PET-OMat-S (machine-learned potential) run on FeCoRuGe (P3m1), 3 + 3 superlattice finished: E_form = -0.14 eV per atom
HLE17 run on GeP, sheet, two layers, turned 180°, P over Ge finished: electron affinity (EA) = 5.51 eV
r2SCAN meta-GGA run on Cs2CaMgSb2 (P-4m2) finished: volume = 40.2 Å^3/atom
HSEsol run on MnS2 (P-3m1) finished: net magnetization = 1.00 Bohr magnetons per atom
TASK run on In2Ca2S5, free-standing 2D crystal, two layers, turned 180°, S over S finished: computed E_g (direct) = 2.134 eV
TM run on Cr4CoRh (F-43m), 1 + 1 superlattice (remark: doubtful: it includes the strain energy of another functional's geometry) finished: E_form = 0.17 eV per atom
EAM (force field) run on Au2PdCuPt2Ti2 (P-4m2), 1 + 1 superlattice finished: compression modulus = 170 GPa
GLLB-SC run on SnTiS4 (P2221), 2 + 2 superlattice finished: average electron effective mass = 0.93 mₑ
TASK run on InHg2LiS4 (I-4) finished: average electron effective mass = 0.25 mₑ
OFR2 run on NiSc (Pm-3m) finished: N(E) within ~0.4 eV of E_F = 0.685 states/eV per atom
DFT (PBEsol) run on tetragonal barium peroxide (I4/mmm) (remark: doubtful: it relaxed to a cell whose proportions differ from the given one's by over 8%) finished: volume = 16.3 Å^3/atom; vs experimental value: volume = 16.33 Å³/atom (diffraction)
r2SCAN meta-GGA run on HfTiCu3 (P4mm), 1 + 1 superlattice finished: net magnetization = 0.06 Bohr magnetons per atom